DFT results

LiCoC4O4 (P-43m), B substituting for C, 12.5% B; r2SCAN meta-GGA; calculated largest energy gap near the Fermi level 2.692 eV; calculated HOMO-LUMO energy gap ΔE_HL 1.066 eV
Ga3Al3N4As2 (No. 156), neutral vacant nitrogen site (Va_N) (site 4 of 4), 36 atoms/cell; DFT-LDA; DOS near E_F (about ±0.4 eV) 0.201 states/eV per atom
thallium gallium diselenide (No. 140); HSE06 hybrid DFT; mean atomic volume 26.9 Å³ per atom; vs lab value: volume = 26.01 Å³/atom (diffraction)
MgZnIn (P-6m2), (11-20) surface, 9.3 Å film; r2SCAN meta-GGA; workfunction 4.17 eV
Pb2Sn2SSe3 (No. 166), neutral vacant tin site (Va_Sn), 32 atoms per supercell, pure elements as reference; HSE06 hybrid DFT (remark: doubtful: it includes the strain energy of another functional's geometry); formation energy 1.01 eV
Zr5NbPt2 (No. 115); HSE06 hybrid DFT (remark: doubtful: it includes the strain energy of another functional's geometry); formation energy from the elements -0.61 eV atom⁻¹
Mg2NiO3 (P-3m1), (11-20) surface, 6.0 Å film; r2SCAN+rVV10; maximum spin magnetic moment on a single atom 1.636 μ_B
AgInTe2 (I-42d), Ge substituting for In, 12.5% Ge; r2SCAN meta-GGA; a-axis lattice constant 6.517 angstrom; cell parameter along the c axis 12.80 angstrom; average distance from the dopant site to its 4 nearest neighbors 2.763 angstrom; relative variation of the volume per atom -0.377 %